DFT results

Calculations on a neutral tellurium-on-silicon antisite in rhombohedral Sc₈Si₃Te₄Se (No. 166) (supercell of 32 atoms) with HSE06 hybrid DFT yield a density of states within about 0.4 eV of the Fermi level of 0.328 states/eV per atom.

Calculations on the (100) surface of Cu2InAlTe4 (I-4) (6.1 Å film) with HSE06 hybrid DFT yield an ionization potential of 5.30 eV.

When CdSnAs2 (I-42d) is measured, the band gap is 0.26 eV (chalcopyrite, 298 K). Calculations on chalcopyrite CdSnAs2 (I-42d) with HSE06 hybrid DFT yield a calculated widest gap near the Fermi level of 0.202 eV and a calculated gap between filled and empty levels of 0.202 eV.

Calculations on the tetragonal RhPt₂Ni₂Al₅(110) surface (No. 123) (8.3 Å thick) with r2SCAN meta-GGA yield a surface energy of 1.51 J/m².

With DFT (PBEsol), we obtain for In3Ga3PAs5 (R3) a volume of 24.9 Å³ per atom.

Calculations on rutile-type ruthenium dioxide with DFT-LDA yield a density of states within about 0.4 eV of the Fermi level of 0.706 states/eV per atom.

With MS-B86bl, we obtain for a vanadium-for-platinum substitution in Cr3Si-type Nb₃Pt (on 1 of 8 sublattice sites) (remark: doubtful: it includes the strain energy of another functional's geometry) a substitution energy of 1.25 eV.

With r2SCAN meta-GGA, we obtain for SrAuZnSi2 (I-4m2) a density of states within about 0.2 eV of the Fermi level of 0.220 states/eV per atom.

With r2SCAN meta-GGA, we obtain for hexagonal CrPdAs (No. 189) a density of states within about 0.2 eV of the Fermi level of 0.148 states/eV per atom, a spin polarisation near the Fermi level of 36.42 % and a largest spin moment on one atom of 3.195 μB.

Calculations on the tetragonal SrCoRuGe₂(100) surface (No. 119) (6.2 Å thick) with r2SCAN meta-GGA yield a calculated band gap of 0.00 eV.

With HSE06 hybrid DFT, we obtain for the tetragonal TiNi₂Al₅(100) surface (No. 139) (9.8 Å thick) a density of states within about 0.2 eV of the Fermi level of 0.300 states/eV per atom.

With HSE06 hybrid DFT, we obtain for a neutral Ga vacancy (next to 2 P and 2 Sb) in Ga8P5Sb3 (R3) (32-atom cell, from the pure elements) (remark: doubtful: it includes the strain energy of another functional's geometry) a defect formation energy of 2.29 eV.

Calculations on a neutral S vacancy (site 1 of 2) in Cd4S3Te (P-4m2) (32-atom cell, from the pure elements) with DFT-LDA (remark: doubtful: it includes the strain energy of another functional's geometry) yield a defect formation energy of 3.21 eV.

Calculations on a neutral germanium vacancy defect (site 2 of 4) in monoclinic Co₃NiGe₈ (No. 5) (supercell of 36 atoms) with HSEsol yield a density of states within about 0.4 eV of the Fermi level of 0.291 states/eV per atom.

Calculations on trigonal ordered PtS₀.₂Se₀.₈Te (No. 156) with r²SCAN+rVV10 yield a lattice constant a of 3.889 Å and a lattice constant c of 25.56 Å.

Calculations on the (11-20) face of rhombohedral vanadium sesquioxide (V₂O₃) (No. 148) (7.2 Å thick) with PET-OMat-S (machine-learned potential) yield a surface energy of 1.29 J/m².

With r2SCAN meta-GGA, we obtain for monoclinic ordered Pb₄SnSe₃Te₁.₅S₀.₅ (No. 6) (remark: doubtful: it includes the strain energy of another functional's geometry) an energy of formation of -0.55 eV per atom.

With DFT (PBEsol), we obtain for a lanthanum-for-yttrium substitution in tetragonal MgYSc₄ (No. 123) (on 1 of 4 sublattice sites) a density of states within about 0.4 eV of the Fermi level of 1.534 states/eV per atom.

With PET-OMat-S (machine-learned potential), we obtain for rhombohedral ordered Cd₀.₂₅Hg₀.₇₅Te (No. 160) a volume of 36.9 Å³ per atom.

With r2SCAN meta-GGA, we obtain for triclinic In₂AlBSb₄ (No. 1) a density of states within about 0.4 eV of the Fermi level of 0.073 states/eV per atom.

With PET-MAD-S 1.6 (machine-learned potential), we obtain for orthorhombic SrPd₂Sb (No. 62) (remark: without LO-TO splitting) a top optical phonon of 196 cm⁻¹.

As measured, ScOF (P21/c) has a volume of 11.46 Å³/atom (diffraction). Calculations on monoclinic ScOF (P21/c) with r2SCAN meta-GGA yield a volume of 11.5 Å³ per atom.

With HISS, we obtain for the rhombohedral InSnBr₃(11-20) surface (No. 161) (11.9 Å thick) (remark: doubtful: it includes the strain energy of another functional's geometry) a surface energy of 0.07 J/m².

Calculations on tetragonal SiS2 (I-42d) with DFT (PBEsol) yield a calculated widest gap near the Fermi level of 2.900 eV and a calculated gap between filled and empty levels of 2.900 eV.

Calculations on Ca substituting for Na (7-fold site) in Na2PdS2 (Cmc21) (1 in 12) with HSE06 hybrid DFT (remark: doubtful: it includes the strain energy of another functional's geometry) yield a substitution energy of -0.90 eV.

Calculations on a neutral Ti interstitial in Ti5Co3 (P63/mcm) (32-atom cell, Co-rich) with TM (remark: doubtful: it includes the strain energy of another functional's geometry) yield a defect formation energy of 2.12 eV.

With PET-OMat-S (machine-learned potential), we obtain for the cubic Ti₂Rh₆B(111) surface (No. 225) (18.0 Å thick) a surface energy of 2.08 J/m².

Calculations on a neutral iridium vacancy defect (next to 10 Ir and 2 V) in tetragonal VIr₈ (No. 139) (supercell of 27 atoms) with r²SCAN+SOC yield a density of states within about 0.4 eV of the Fermi level of 0.917 states/eV per atom.

Calculations on monoclinic LaCuO₃ (No. 14) with r2SCAN meta-GGA yield a lattice constant a of 7.140 Å, a lattice constant b of 4.976 Å and a lattice constant c of 9.356 Å.

Calculations on S substituting for N (site 2 of 2) in Ta2N (P-31m) (1 in 9) with HSE06 hybrid DFT (remark: doubtful: it includes the strain energy of another functional's geometry) yield a substitution energy of 3.11 eV.

Calculations on the monoclinic SnGe₄C(010) surface (No. 8) (7.6 Å thick) with HSE06 hybrid DFT yield an ionization potential of 4.76 eV.

With SG4, we obtain for a tin-for-indium substitution (site 1 of 3) in tetragonal Y₂PdIn₈ (No. 123) (on 1 of 24 sublattice sites) a density of states within about 0.4 eV of the Fermi level of 0.379 states/eV per atom.